Simulation summary

We ran GGA-PBE on hexagonal TiSiC₂ (P6₃mc) (external pressure of 4 GPa) and found that its volume is 11.6 Å³/atom.
When rhombohedral AlAg (R3̄m) is calculated with GGA-PBEsol, the volume is 16.2 Å³/atom.
When tetragonal SnInAu₆ (P4/mmm) is calculated with GGA-PBEsol, the volume is 18.1 Å³/atom.
When CdTe is calculated with rev-vdW-DF2, the volume is 36.2 Å³/atom. As measured, it has a volume of 34.01 Å³/atom (diffraction).
We ran GGA-PBEsol on monoclinic ordered Hf₀.₅Zr₀.₅SnO₄ (Pm) and found that its volume is 18.7 Å³/atom.
We ran GGA-PBE on trigonal In₃NiAg₂Au₉ (P3m1) and found that its volume is 20.5 Å³/atom.
When monoclinic PdCoSi₂ (P2₁) (ε_biax = -1.5% in the (001) plane) is calculated with GGA-PBEsol, the volume is 12.1 Å³/atom.
We ran GGA-PBEsol on NaCl-type SnAs and found that its volume is 23.3 Å³/atom.
When rhombohedral NiCa₂B₆O₁₂ (R3̄) is calculated with PBE+U, the volume is 10.4 Å³/atom.
When tetragonal TiSiO₄ (I4₁md) (external pressure of 1.5 GPa) is calculated with rigid-ion Morse (force field), the volume is 9.4 Å³/atom.
We ran PBE+U on monoclinic NiSb₂VO₆ (P2₁/c) and found that its volume is 12.7 Å³/atom.
When Ni2PdIn3 (Cmmm) is calculated with CHGNet 0.3.0 (machine-learned potential), the volume is 18.7 Å³/atom.
We ran r²SCAN on Ti3PdSi4 (Pm) (+1% biaxial strain in the (001) plane) and found that its volume is 14.9 Å³/atom.
When trigonal ordered Zn₀.₈₇₅Cd₀.₁₂₅S (P3m1) is calculated with DFT-LDA, the volume is 19.6 Å³/atom.
When Sr2RuSnO6 (I4/m) (+1.6% biaxial strain in the (001) plane) is calculated with MACE-MPA-0 (machine-learned potential), the volume is 13.5 Å³/atom.
When trigonal ordered Sc₀.₅Al₀.₅N (P3m1) is calculated with GGA-PBEsol, the volume is 12.2 Å³/atom.